First-principles data

DFT (r2SCAN) gives LaMgZn10 (Pmmm) an intensity reflection coefficient at 450 nm of 67 %, an intensity reflection coefficient at 550 nm of 69 %, an intensity reflection coefficient at 633 nm of 67 % and an intensity reflection coefficient at 650 nm of 67 %.
DFT (r2SCAN) gives triclinic Pd₄Cu₅Ge (P-1) a small-sphere absorption in water over the 400–700 nm range of 20 μm²/μm³ and a small-sphere absorption in water over the 700–1350 nm range of 4.5 μm²/μm³.
r2SCAN+U gives orthorhombic CaMo₂O₄ (Pmmn) an effective hole mass parallel to a of 2.2 m0, a m*h,∥c of 9.0 m0 and a m*h,b of 16 m0.
DFT (r2SCAN) gives La3Au4In7 (C2/m) an avg. Bader charge (La) of 1.53 e, an avg. Bader charge (Au) of -1.29 e and an avg. Bader charge (In) of 0.08 e.
r2SCAN+U+rVV10 gives Cr3H9S2O15 (P1) a per-atom electron population of the occupied O(2p) states of 4.9 and an O 2p-band center vs. VBM (occupied states) of -4.18 eV.
r2SCAN shifted to the HSE06 gap gives K5ScO4 (Pmmn) a lowest photon energy with direct absorption coefficient α_dir ≥ 1 μm⁻¹ of 4.53 eV, a calculated optical absorption onset relative to Eg of 0.91 eV, a lowest photon energy with direct absorption coefficient α_dir ≥ 10 μm⁻¹ of 4.96 eV, an α at 589 nm (direct transitions only) of 0.00 per μm and a theoretical maximum power conversion efficiency of a 0.5 μm thick solar cell from direct absorption of 0.0 %.
DFT (r2SCAN) gives tetragonal Pd₃Al (P4/mbm) an average volume per atom of 14.6 Å³/atom.
r2SCAN+rVV10 predicts that tetragonal Pu₂SbTe (P4/mmm) has an imaginary part of the dielectric constant due to interband transitions at 0.5 eV of 20, an imaginary part of the dielectric constant due to interband transitions at 0.75 eV of 14, an imaginary part of the dielectric constant due to interband transitions at 1 eV of 14, an imaginary part of the dielectric constant due to interband transitions at 1.25 eV of 12, an imaginary part of the dielectric constant due to interband transitions at 1.5 eV of 10 and an imaginary part of the dielectric constant due to interband transitions at 2 eV of 9.0.
r2SCAN+rVV10 predicts that monoclinic Ba₃Sn₂Sb₂ (C2/m) has a Sb 5s-band center vs. VBM (occupied states) of -8.85 eV, a per-atom electron population of the occupied Sb(5p) states of 4.5 and a Sb 5p-band center vs. VBM (occupied states) of -1.86 eV.
DFT (r2SCAN) gives cubic ScMnRhPt (F-43m) a L* value of 74, an a* (CIELAB colour) of 3, a CIE b* of 9 and a C* of 10.
DFT (r2SCAN) predicts that monoclinic Ti₄NbN₅ (C2/m) has a Ti 3d PDOS at EF (states/eV/Ti atom) of 0.70, a Nb 4d PDOS at EF (states/eV/Nb atom) of 0.67 and a N 2p PDOS at EF (states/eV/N atom) of 0.11.
DFT (r2SCAN) predicts that orthorhombic Pb₂Sb₂O₇ (lead antimonate) (Ima2) has a m*h,b of 1.5 m0, a m*h,∥c of 5.9 m0 and an effective hole mass parallel to a of 9.0 m0.
r2SCAN+U gives A-site-ordered perovskite SmCu₃Fe₄O₁₂ an average volume per atom of 10.1 Å³/atom. Measurements on it find a volume of 10.03 Å³/atom (100 K, diffraction).
DFT (r2SCAN) predicts that orthorhombic YCuGeSe₃ (Cmcm) has a principal EFG component Vzz at the Ge site of 1.21 ×10²¹ V/m², a germanium electric field gradient (EFG) asymmetry parameter of 0.23, a size of the Ge NMR quadrupolar coupling CQ of 5.75 MHz and a highest ν_NQR(Ge) of 0.954 MHz.
DFT (r2SCAN) gives tetragonal Hf₂MnFe (P4/mmm) an average volume per atom of 16.9 Å³/atom.
DFT (r2SCAN) predicts that monoclinic Ca₂CuGa₂ (C2/m) (remark: metallic, and in good metals electrons carry most of the heat) has a B/G of 1.96, a speed of longitudinal sound waves of 4.51 km/s, a transverse speed of sound of 2.49 km/s, an average elastic wave velocity vm of 2.77 km/s, a Debye temperature θD of 294 K and a minimum lattice thermal conductivity κ_min of 0.67 W m⁻¹ K⁻¹.
r2SCAN+rVV10 gives triclinic C₁₆H₁₆Cl₂GaNO₃ (P-1) a per-atom electron population of the occupied N(2p) states of 3.4, a N 2p-band center vs. VBM (occupied states) of -5.63 eV, a per-atom electron population of the occupied H(1s) states of 0.6, a H 1s-band center vs. VBM (occupied states) of -5.86 eV, a per-atom electron population of the occupied Ga(4s) states of 0.7 and a Ga 4s-band center vs. VBM (occupied states) of -7.04 eV.
r2SCAN with spin–orbit coupling predicts that CuRhSnSe4 (Imma) has a VB spin splitting of 0.00 meV, a linear spin-splitting coefficient for holes of 0.00 eV Å, a spin-orbit-induced spin splitting in the conduction band of 0.00 meV and a conduction-band spin-splitting coefficient α of 0.00 eV Å.
DFT (r2SCAN) predicts that monoclinic Y₃InO (C2/c) has an imaginary part of the dielectric constant due to interband transitions at 3 eV of 9.6 and an imaginary part of the dielectric constant due to interband transitions at 5 eV of 6.3.
DFT (r2SCAN) predicts that monoclinic Li₂PdO₃ (C2/m) has an effective hole mass parallel to a of 2.1 m0, a m*h,b of 2.4 m0 and a hole effective mass perpendicular to the ab plane of 6.5 m0.
r2SCAN with spin–orbit coupling predicts that monoclinic PbCH₅SBr₃ (Pm) has a VB spin splitting of 3 meV, a linear spin-splitting coefficient for holes of 0.26 eV Å, a CB split-off energy of 1.68 eV, a spin-orbit-induced spin splitting in the conduction band of 74 meV and a conduction-band spin-splitting coefficient α of 1.2 eV Å.
DFT (r2SCAN) predicts that orthorhombic SrCaGe₃ (Cmcm) has a DOS at the Fermi level of 0.32 per eV per atom.
DFT (r2SCAN) predicts that tetragonal Sr₂NiPt₃Si₄ (P-4m2) has a (ρλ)_max (worst transport axis) of 42.6 ×10⁻¹⁶ Ω m².
DFT (r2SCAN) predicts that tetragonal Eu₂Sc₂Sn₂O (I4/mmm) has an average volume per atom of 24.2 Å³/atom.
DFT (r2SCAN) gives monoclinic Ca₂MgPt₂Al₃ (Cm) an avg. Bader charge (Ca) of 1.37 e, an avg. Bader charge (Mg) of 1.37 e, an avg. Bader charge (Pt) of -3.68 e and an avg. Bader charge (Al) of 1.08 e.
DFT (r2SCAN) predicts that CaAu6Sn2 (P4/mmm) has an unscreened plasma frequency of 5.17 eV, an RMS Fermi velocity of 8.96 ×10⁵ m/s, a resistivity–mean free path product (ρλ) of 17.0 ×10⁻¹⁶ Ω m², a plasma frequency along the direction where it is lowest of 4.47 eV, a Drude plasma energy (maximum over directions) of 5.49 eV and a ρ × λ (best axis) of 15.4 ×10⁻¹⁶ Ω m².
r2SCAN+rVV10 gives orthorhombic MgSn₂Sb₂ (Cmc2₁) a Sn 5s PDOS at EF (states/eV/Sn atom) of 0.055, a Sn 5p PDOS at EF (states/eV/Sn atom) of 0.21, a Sb 5s PDOS at EF (states/eV/Sb atom) of 0.039 and a Sb 5p PDOS at EF (states/eV/Sb atom) of 0.17.
r2SCAN with spin–orbit coupling predicts that monoclinic C₁₃H₉N₃O (Cc) has a VB spin splitting of 1 meV and a spin-orbit-induced spin splitting in the conduction band of 0.00 meV.
DFT (r2SCAN) predicts that tetragonal Hf₅Pd₃ (P4/mmm) has a calculated band gap Eg of 0.00 eV.
DFT (r2SCAN) predicts that Ti6RuTe2 (P-62m) has an enthalpy of formation of -0.48 eV per atom.
DFT (r2SCAN) predicts that tetragonal Cr₂Pd₉Sn (P4/mmm) (remark: metallic, and in good metals electrons carry most of the heat) has a B/G of 3.12, a speed of longitudinal sound waves of 4.72 km/s, a transverse speed of sound of 2.24 km/s, an average elastic wave velocity vm of 2.52 km/s, a Debye temperature θD of 303 K and a minimum lattice thermal conductivity κ_min of 0.83 W m⁻¹ K⁻¹.
DFT (r2SCAN) predicts that tetragonal Ba₂NiAuN (P4/mmm) has a visible light transmittance of a 10 nm film of 58 %, a width of the hyperbolic region of 0.00 eV and a mean interband ε″ (800–2500 nm) of 17.